formula; space group; system; measured; functional; remark; result
Al7 As8 Cd2 Ge1 S2; R3m; middle dopant pair; -; TM; doubtful: it includes the strain energy of another functional's geometry; interaction energy of the pair (negative for attraction) 0.037 eV
Fe3 Ge1; Fm3̄m; -; Fe3 Ge1 (Pm-3m): ordered moment = 2.2 μB (for Fe, magnetization and Mossbauer spectroscopy); rMS-RPBEl; -; "density of states within about 0.4 eV of the Fermi level 0.871 states/eV per atom; spin polarisation near the Fermi level -38.79 %; largest spin moment on one atom 2.533 μB"
Al5 Co1 Ru4; P4/mmm; (101) slab, 11.6 Å thin film; -; DFT-r2SCAN; -; "mean distance to the nearest neighbour 2.496 Å; distance between the film's outermost nuclei 10.79 Å; shortest distance between two atoms 2.390 Å"
Mg1 Pd2; Pnma; (001) slab, 8.1 Å thin film; -; r2SCAN+SOC; -; work function 4.03 eV
In7 P2 Sb5; P1; S replacing Sb (site 5 of 5), on 1 of 10 sublattice sites; -; DFT-r2SCAN; -; calculated gap between filled and empty levels 0.000 eV
Ca2PtPd3Al4; P-4m2; neutral Pt vacancy, 40-atom cell; -; DFT-PBEsol; -; density of states within about 0.4 eV of the Fermi level 0.456 states/eV per atom
geikielite (magnesium titanate); R3̄; Mn replacing Mg, on 1 of 8 sublattice sites; -; DFT-PBEsol; -; "net spin moment of the cell 5 μB; largest spin moment on one atom 4.005 μB"
Sr8Bi4OF2; I4/mmm; Ge substituting for Bi (14-fold site), 1 in 8; -; DFT-r2SCAN; doubtful: the moment doesn't fit the electron count, so bands are partly filled on this k-mesh; "calculated widest gap near the Fermi level 0.878 eV; calculated gap between filled and empty levels 0.000 eV"
NbPtPd4; Cmmm; neutral Pt-on-Nb antisite, 36-atom cell, from the pure elements; -; r2SCAN+D3(BJ)-ATM; doubtful: it includes the strain energy of another functional's geometry; formation energy 1.61 eV
plutonium trichloride; P6₃/m; (0001) slab, 4.2 Å thin film; -; CHGNet 0.3.0 (machine-learned potential); -; surface energy 0.04 J/m2
Y4ZnC2Bi; P-6m2; (11-20) surface, 9.1 Å film; -; DFT-PBEsol; -; surface energy 1.06 J/m2
cadmium selenide; R3m; neutral vacant Cd site (site 3 of 3), supercell size: 24 atoms; -; DD-RSH-CAM; -; "calculated gap between filled and empty levels 0.000 eV; net spin moment of the cell 1.999 μB; largest spin moment on one atom 0.324 μB"
germanium diiodide; R3̄m; neutral I self-interstitial, supercell size: 36 atoms; undoped GeI2 (P-3m1): band gap = 2.59 eV (optical measurement); r2SCAN+rVV10; -; "calculated widest gap near the Fermi level 1.046 eV; calculated gap between filled and empty levels 0.299 eV"
Bi2 Ca1 O6 Ti1; R3; Sn replacing Bi (3-fold site), on 1 of 6 sublattice sites; -; DFT-PBEsol; -; "net spin moment of the cell 1 μB; largest spin moment on one atom 0.307 μB"
Mg8Bi; I4/mmm; (100) surface, 9.7 Å film; -; r2SCAN+SOC; doubtful: it includes the strain energy of another functional's geometry; surface energy 0.74 J/m2
S4 Sn1 Zr1; Imma; (110) slab, 10.3 Å thin film; -; DFT (LDA); -; electron affinity 5.40 eV